| Formula | Space group | System | Theory | V/N [A^3/atom] | measured |
|---|---|---|---|---|---|
| La5Sc3O12 | P-1 | - | DFT-r2SCAN | 14.4 | - |
| KBaNbO₄ | Cm, monoclinic | - | DFT-r2SCAN | 15.7 | - |
| LiAgCrO₄ | I4̄, tetragonal | no spin | DFT-r2SCAN | 13.9 | - |
| Ba2HfZrO6 | Fm-3m | - | DFT-r2SCAN | 14.7 | - |
| MgIr2Al | Fm-3m | - | DFT-r2SCAN | 13.9 | - |
| NiCuZn | I4mm, tetragonal | - | DFT-r2SCAN | 11.6 | - |
| Ba₂ZnO₃ | Cmcm, orthorhombic | - | DFT-r2SCAN | 18.1 | Ba2ZnO3 (C2/c): volume 17.36 Å³/atom (diffraction) |
| ThBeSi | I4₁md, tetragonal | - | DFT-PBEsol | 18.6 | - |
| LaYSiI₂ | C2/m, monoclinic | - | r²SCAN+rVV10 | 32.6 | - |
| SrCdBi₂ | I4/mmm, tetragonal | - | DFT-r2SCAN | 31.8 | - |
| KSrBiO₃ | P3̄, trigonal | - | DFT-r2SCAN | 19.3 | - |
| RbTaO₂(OH)₂ | Ama2, orthorhombic | - | DFT-r2SCAN | 13.6 | - |
| CsHf₂Se₃F₃ | P3̄, trigonal | - | r²SCAN+rVV10 | 23.6 | - |
| LiCuSn | F4̄3m, cubic | - | DFT-PBEsol | 18.0 | - |
| Sc₃IF₈ | P4/mmm, tetragonal | - | DFT-r2SCAN | 18.7 | - |
| ScRuSb | Pnma, orthorhombic | - | DFT-PBE | 19.4 | - |
| YRh₄Be₆ | P6̄m2, hexagonal | - | DFT-r2SCAN | 12.3 | - |
| NaLaO₂ | P4/nmm, tetragonal | - | DFT-r2SCAN | 20.1 | - |
| Ca₃Ru(CN)₄ | R3m, rhombohedral | - | r²SCAN+rVV10 | 15.8 | - |
| BaTh₂P₃ | P3̄m1, trigonal | - | r²SCAN+rVV10 | 28.0 | - |
| Nb₃O₇F | Cmm2, orthorhombic | - | DFT-r2SCAN | 14.4 | - |
| Ba2NbO2F5 | Cc | - | DFT-r2SCAN | 16.0 | - |
| Sr₄In₂N | I4₁/amd, tetragonal | - | r²SCAN+rVV10 | 29.6 | - |
| InSnO2 | I4/mmm | - | DFT-r2SCAN | 18.1 | - |
| NaBaBiF₆ | P3, trigonal | - | DFT-r2SCAN | 15.2 | - |
| SrOsB₄ | Cmmm, orthorhombic | - | DFT-r2SCAN | 11.0 | - |
| NbSeBr | P63mc | - | r²SCAN+D4 | 22.7 | - |
| YRhH₃ | Cmcm, orthorhombic | - | DFT-PBEsol | 9.8 | - |
| Ce₂V₂C₃ | C2/m, monoclinic | - | DFT-r2SCAN | 14.3 | - |
| TlCuO | P2₁/m, monoclinic | - | DFT-HSE06 | 22.2 | - |
| YB₆ | P4/mmm, tetragonal | - | DFT-r2SCAN | 9.8 | - |
| RaTe₂O₅ | P2₁2₁2₁, orthorhombic | - | DFT-r2SCAN | 18.8 | - |